DFT results

Compound & Symmetry & System & observed & Functional & Calculated band gap [eV] \\
\hline
SnGeN2(010) & Ima2 & 11.5 Å slab & - & HSE06+D3(BJ) & 1.24 \\
HfSn2Te6 & - & 2D sheet & - & DFT-LDA & 0.00 \\
MoW2O9 & Cmmm & - & - & r2SCANh & 1.13 \\
YAuSn & P63mc & (10-10) surface, 4.1 Å film & - & GGA-PBE & 0.00 \\
1T-SnSe2 & P-3m1 & 2D sheet, 5-layer & bulk SnSe2 (P-3m1): band gap 1.02 eV & GGA-PBE & 0.51 \\
CuPt-type InGaAs2(11-20) & - & 8.3 Å slab & Ga0.5In0.5As (alloy, F-43m): band gap 0.72 eV (polycrystal, 300 K, direct, n = 5e16 to 2.5e18 cm-3, photoconductivity) & GGA-PBE & 1.03 \\
Hf3SeS5 & P31m & sheet, 2 layers & bulk Hf3SeS5 (alloy, P-3m1): band gap 1.73 eV (300 K, optical absorption edge) & HSE & 1.78 \\
InAl2As2Sb(010) & Imm2 & 8.5 Å slab & - & GGA-PBEsol & 0.52 \\
Na2PdC2 & P-3m1 & - & smallest direct gap 2.09 eV (powder, diffuse reflectance) & r²SCAN & 0.99 \\
Rb4Ca3CdCl12 & Im-3m & - & - & HSE06@PBE & 6.18 \\
ZrTiSeS5 & Pm & 2D sheet, 1 layer thick & - & HSE & 1.48 \\
Mg2Cd2Zn3HgTe8 & Cm & - & - & r²SCAN & 1.37 \\
hexagonal CdS(10-10) & - & 10.9 Å slab & bulk CdS (P63mc): band gap 2.42 eV (bulk) & GGA-PBE & 1.42 \\
3R-MoS2 & R3m & - & - & DFT-LDA & 0.74 \\
In3NAs2 & Imm2 & - & - & HSE03 & 0.00 \\
Sc2InAlO6 & R3 & - & - & GW (G0W0@PBE) & 5.38 \\
PbGe5 & C2/m & (001) surface, 9.8 Å film & - & r2SCAN+D3(BJ) & 0.00 \\
TiVSi4(110) & F222 & 6.1 Å slab & - & GGA-PBEsol & 0.00 \\
Nb2C(11-20) & P-3m1 & 7.8 Å slab & bulk NbC0.5 (alloy, orthorhombic): band gap 0 eV (a metal, no gap) & PW91 & 0.00 \\
GaAlNP & Cm & (010) surface, 8.7 Å film & - & GGA-PBEsol & 0.81 \\
alpha-GeSe & - & 2D sheet, 3-layer & GeSe (Pnma): band gap 1.26 eV (nanostructure, 4 layers, diffuse reflectance) & rev-vdW-DF2 & 0.88 \\
theta-Al2O3 & - & - & band gap 7.4 eV (θ) & HSE06@PBE & 6.29 \\
ZrN(10-10) & P63/mmc & 8.2 Å slab & bulk ZrN (Fm-3m): band gap 0 eV (a metal, no gap) & GGA-PBEsol & 0.00 \\
In2TeSe & Cm & 2D sheet, 2-layer & - & PBE+D3(BJ) & 0.89 \\
Al2PAs(11-20) & R3m & 7.9 Å slab & - & GGA-PBEsol & 1.16 \\
HfZrS4 & P2/m & 2D sheet, 3-layer & - & PBE0+D3(BJ) & 2.46 \\
Lu3ScGa2Al2O12 & R3 & - & - & r²SCAN & 5.25 \\
HfGeO4(100) & Cmmm & 9.8 Å slab & - & optB88-vdW & 0.62 \\
TiTaSiGe(010) & Cm & 7.1 Å slab & - & optB86b-vdW & 0.00 \\
HfSnGe2O8 & P-1 & - & - & HSE06@PBE & 4.06 \\
Ga3Al3As2P4 & Cm & - & - & PBE0@PBE & 2.74 \\
orthorhombic ZnCl2 & - & - & - & HSEsol & 5.49 \\